C14H12Br4 (P-1): calculated and measured properties

Volume
- calculated, HSE06+D3: 12.66 Å³/atom
- calculated, rVV10: 12.09 Å³/atom
- calculated, r2SCAN+D3(BJ): 12.17 Å³/atom
- calculated, SevenNet-0+D3(BJ) (machine-learned potential): 12.04 Å³/atom
- calculated, r2SCAN+D3(BJ)-ATM: 12.29 Å³/atom
- calculated, r2SCAN+rVV10: 12.01 Å³/atom
- expt.: 12.28 Å³/atom (100 K, diffraction)